First-principles data

crystal	space group	system	theory	atomic volume [Å³/atom]	experiment
NiRhCu8	P2/m	-	AM05	11	-
Ni6SnPb	Cmmm	-	DFT-r2SCAN	13	-
MgCd2HgSSe3	Pm	-	PET-OMAD-S (machine-learned potential)	27	-
Hg3As2Cl2	P-1	-	rVV10	30	-
CaMgAgAuZn	C2221	-	DFT-HSE06	22	-
CaRh3SiGe	P-6m2	-	DFT (LDA)	16	-
GaB3N3P	R3m	-	DFT-PBEsol	9	-
Hf4In	Immm	-	DFT-PBEsol	22	-
V2CGa	R-3m	-	DFT (LDA)	11	-
PbSn	Pmna	-	HISS	37	-
K3Br2ClF6	C2/m	-	DFT-r2SCAN	22	-
Ga7P3N3Sb	R3m	-	DFT-PBEsol	17	-
AuBiO2	C2/m	-	DFT-PBEsol	18	-
Ru	-	+3% uniaxial strain along [11-20]	DFT-PBEsol	14	unstrained Ru (P63/mmc): volume 13.55 Å³/atom (diffraction)
Ti4RuPd	P4/mmm	-2% biaxial strain in the (001) plane	DFT-HSE06	15	-
MgBe2SeS2	Cc	-2.4% uniaxial strain along [001]	CHGNet 0.3.0+D3(BJ) (machine-learned potential)	17	-